Simulation summary

Compound; Space group; Theory; V/N [Å³ per atom]; expt.
antiperovskite Ca3SnO; Pm-3m; DFT-PBEsol; 21.8; volume = 22.59 Å³/atom (diffraction)